DFT results

[r2SCAN+U] orthorhombic Co3SCl4 [I212121, No. 24]: calculated band gap = 2.92 eV
[hybrid DFT (HSE06)] monoclinic KAg3Se2 [C2/m, No. 12]: calculated band gap = 0.74 eV [lab value: optical gap 1.0 eV (roughly, an indirect gap, at an unstated temperature, by UV–vis spectroscopy)]
[hybrid DFT (HSE06)] monoclinic CsAgCdO2 [P2/c, No. 13]: calculated band gap = 2.55 eV
[HSE06 with spin-orbit coupling] monoclinic TlLaSiS4 [P21/m, No. 11]: calculated band gap = 3.29 eV
[hybrid DFT (HSE06)] tetragonal Pb2TiO6 [P42/mnm, No. 136]: calculated band gap = 2.31 eV
[r2SCAN+rVV10] monoclinic LiVO2F [Cc, No. 9]: calculated band gap = 0.00 eV
[hybrid DFT (HSE06)] rhombohedral Ca2HgF6 [R-3m, No. 166]: calculated band gap = 4.59 eV
[DFT (r2SCAN)] hexagonal NbFe6Ga6 [P6/mmm, No. 191]: calculated band gap = 0.00 eV
[DFT (r2SCAN)] monoclinic MnTc2O8 [C2/c, No. 15]: calculated band gap = 1.48 eV
[HSEsol] KAgCdS2 [Cmme]: calculated band gap = 2.64 eV [lab value: KAgCdS2 (alloy, P-3m1): band gap 1.92 eV (diffuse reflectance)]
[hybrid DFT (HSE06)] orthorhombic CrThSe3 [Pnma, No. 62]: calculated band gap = 1.61 eV
[hybrid DFT (HSE06)] orthorhombic KTaS5 [C2221, No. 20]: calculated band gap = 1.11 eV